DFT results

Te in C2/m / hybrid DFT (HSE06) / theoretical energy band gap: 0.0 eV; vs lab value: Te (trigonal): band gap = 0.33 eV (300 K, direct)
Hg2SSe in Amm2, on the lattice of Pb2SSe / DFT-LDA (remark: doubtful) / mean density of states in a window of roughly ±0.2 eV centred on E<sub>F</sub>: 0.309 states/eV per atom
MoTi<sub>2</sub>NbS<sub>8</sub> in P-6m2, uniaxially strained by +1.6% along [11-20], zero transverse strain / PBE+D3(BJ) / mean density of states in a window of roughly ±0.4 eV centred on E<sub>F</sub>: 0.412 states/eV per atom / strain energy per atom: 2.263 meV atom⁻¹ / uniaxial tensile stress (negative in compression): 2.734 GPa
In<sub>4</sub>As<sub>3</sub>P in P-43m / DFT (r2SCAN) / atomic volume: 28 Å³ per atom
Fe<sub>7</sub>O<sub>8</sub> in R-3m, [0001] axis strained uniaxially by -3% / DFT (PBEsol) / atomic volume: 10 Å³ per atom
Al<sub>4</sub>Ni<sub>15</sub>Ge in P4/mmm, [110]–[001] shear strain: +2.25% / CHGNet 0.3.0 (machine-learned potential) / strain energy per atom: 1.071 meV atom⁻¹ / shear stress component: 1.404 GPa
Ge4Si in Imma, -3% biaxial strain in the (010) plane / GFN1-xTB (tight binding) / theoretical energy band gap: 0.0 eV; vs lab value: unstrained Ge0.8Si0.2 (alloy, Fd-3m): band gap = 0.86 eV (single crystal)
wurtzite ZnO in P6<sub>3</sub>mc, [0001] axis strained uniaxially by +1.5% / DFT (PBEsol) / atomic volume: 12 Å³ per atom; vs lab value: unstrained ZnO (P63mc): volume = 11.80 Å³/atom (diffraction)
Sc2LaAlO6 in R3, at 6 GPa / DFT (PBE) (remark: doubtful) / m<sub>e</sub>*: 1.34 m₀
zinc-blende HgSe / SevenNet-0 (machine-learned potential) / bulk modulus B: 42 GPa; vs lab value: bulk modulus = 50 GPa (zincblende)
MgCu2-type V<sub>2</sub>Zr, +1% biaxial strain parallel to (110), zero out-of-plane strain / DFT (PBEsol) / mean density of states in a window of roughly ±0.2 eV centred on E<sub>F</sub>: 1.956 states/eV per atom / strain energy per atom: 3.282 meV atom⁻¹ / direction-averaged in-plane stress σ<sub>ip</sub> (positive for tension): 2.947 GPa
ZrCl in R-3m / LDA (VWN) (remark: doubtful) / mean density of states in a window of roughly ±0.2 eV centred on E<sub>F</sub>: 0.248 states/eV per atom
AgNi<sub>4</sub>Mn<sub>3</sub>O<sub>12</sub> in R-3 / PBE+U / atomic volume: 10 Å³ per atom
GaBP<sub>2</sub> in P3m1, (0001)-plane biaxial strain: -1.6% / PBE+D3(BJ) / theoretical minimum direct band gap: 1.257 eV
Al<sub>2</sub>Mo<sub>3</sub>Ti<sub>3</sub>C<sub>4</sub> in P3m1 / WC / theoretical energy band gap: 0.0 eV
WMo2N3 in Cm / LAK / mean density of states in a window of roughly ±0.4 eV centred on E<sub>F</sub>: 0.442 states/eV per atom
Ga<sub>3</sub>CaSr<sub>2</sub>Si<sub>3</sub>H<sub>3</sub> in R3 / PET-OMat-S+D3(BJ) (machine-learned potential) / E<sub>form</sub>: -0.5 eV atom⁻¹
Al<sub>2</sub>GaInN<sub>4</sub> in P3m1, (0001)-plane biaxial strain: +2% / DFT (PBE) / directionally averaged hole effective mass (harmonic mean): 0.661 m₀ / strain energy per atom: 10.21 meV atom⁻¹ / direction-averaged in-plane stress σ<sub>ip</sub> (positive for tension): 6.549 GPa
SnSi<sub>3</sub>CGe<sub>3</sub> in Pm / DFT (r2SCAN) / atomic volume: 20 Å³ per atom
B<sub>2</sub>NSb in P3m1 / DFT (r2SCAN) (remark: doubtful: it includes the strain energy of another functional's geometry) / E<sub>form</sub>: 0.8 eV atom⁻¹
MoW in Cmme, +1.6% biaxial strain parallel to (001), zero out-of-plane strain / DFT (r2SCAN) / mean density of states in a window of roughly ±0.2 eV centred on E<sub>F</sub>: 0.489 states/eV per atom / strain energy per atom: 16.07 meV atom⁻¹ / direction-averaged in-plane stress σ<sub>ip</sub> (positive for tension): 9.887 GPa
CaH<sub>2</sub>O<sub>2</sub>, sheet / DFT (r2SCAN) / distance between the outermost atomic planes: 4.203 Å / lattice parameter a: 3.596 Å / average Ca-site bond length (6 nearest neighbors): 2.368 Å
Ga<sub>2</sub>In<sub>4</sub>SbAs<sub>5</sub> in C2 / PET-OMat-S (machine-learned potential) / bulk modulus B: 49 GPa
SiO<sub>2</sub> in P6<sub>2</sub>22 / DFT (PBE) / E<sub>form</sub>: -2.8 eV atom⁻¹; vs lab value: SiO2 (phase not stated): formation enthalpy = -910.9 kJ/mol (298.15 K, solid)